Calculated properties

CuFe3O6 (space group Ia-3) by HSE => calculated bandgap 1.62 eV
Cs2NaInBi2 intermetallic (space group Ibam) by HSE => calculated bandgap 0.71 eV
thorium gallium arsenide Th2GaAs (space group I4_1/amd) by r2SCAN+rVV10 => calculated bandgap 0.00 eV
Sc3Co4Pd2In3 (space group P-3m1) by r²SCAN => calculated bandgap 0.00 eV
gallium aluminum oxide GaAlO3 (space group R3c) by HSE => calculated bandgap 5.88 eV; vs measured: GaAlO3 (alloy, R-3c): band gap = 6.45 eV (film, XPS energy-loss onset)
HgBH4 (space group P42/mnm) by HSE => calculated bandgap 4.20 eV
cadmium aluminum antimonide CdAl3Sb5 (space group P3m1) by r2SCAN+rVV10 => calculated bandgap 0.00 eV
Si4C3NF (space group Pnma) by HSE => calculated bandgap 2.57 eV
iron(II) sulfide (space group I-4m2) by r²SCAN => calculated bandgap 0.35 eV; vs measured: FeS (P-62c): band gap = 0.1 eV (p-type)
cupric oxide (space group Cc) by r2SCAN+U => calculated bandgap 1.06 eV
BaInBi intermetallic (space group P3m1) by HSE => calculated bandgap 0.63 eV
lead scandium osmium oxide Pb2ScOsO6 (space group C2/m) by HSE => calculated bandgap 1.47 eV